Calculated properties

Calculations on V$_{2}$CuSe$_{4}$ [C2/m] with hybrid DFT (HSE06) yield a calculated electronic band gap of 0.00 eV.
Calculations on Hg$_{3}$PbSTe$_{3}$ [Pmm2] with PET-OMAD-S (machine-learned potential) yield a heat of formation of -0.15 eV per atom.
Calculations on Si$_{2}$CN$_{4}$ [Aea2] (+1% uniaxial strain along [010], other dimensions held) with GFN1-xTB (tight binding) yield a calculated electronic band gap of 3.77 eV.
With TPSS, we obtain for Cd$_{5}$Mg$_{2}$S$_{5}$Se$_{2}$ [Cm] (remark: doubtful: it includes the strain energy of another functional's geometry) a heat of formation of -0.85 eV per atom.
With DFT-PBEsol, we obtain for RuKRb$_{2}$F$_{6}$ [Fm-3m] a spin polarization P close to the Fermi level of -99.98 % and a largest atomic spin magnetic moment of 0.814 μB.
Calculations on C3H8ClNO4 [P21/c] (at 4 GPa) with HSE06+D3 yield a calculated electronic band gap of 8.44 eV.
With r2SCAN+D3(BJ), we obtain for B$_{5}$PAs$_{3}$Sb [R3m] (+1% biaxial strain in the (0001) plane, other dimensions held) an electron effective mass of 0.32 mₑ.
With hybrid DFT (HSE06), we obtain for B20 PtAl [P213] (-2.4% uniaxial strain along [001], other dimensions held) a calculated electronic band gap of 0.00 eV. As measured, unstrained PtAl (P213) has a band gap of 0 eV (a metal, no gap).
Calculations on MnIn$_{3}$Mg$_{2}$S$_{8}$ [R-3m] (at 0.5 GPa) with CHGNet 0.3.0 (machine-learned potential) yield a mean atomic volume of 21.9 A^3/atom.
With PET-OMat-S (machine-learned potential), we obtain for Cd$_{3}$BeMg$_{2}$Te$_{6}$ [P3m1] a heat of formation of -0.53 eV per atom.
With hybrid DFT (HSE06), we obtain for V$_{2}$TiBaO$_{8}$ [P-3m1] a calculated smallest direct gap of 3.732 eV.
With rVV10, we obtain for C$_{2}$Cl$_{4}$N$_{3}$Bi [Cmcm] a heat of formation of 0.01 eV per atom.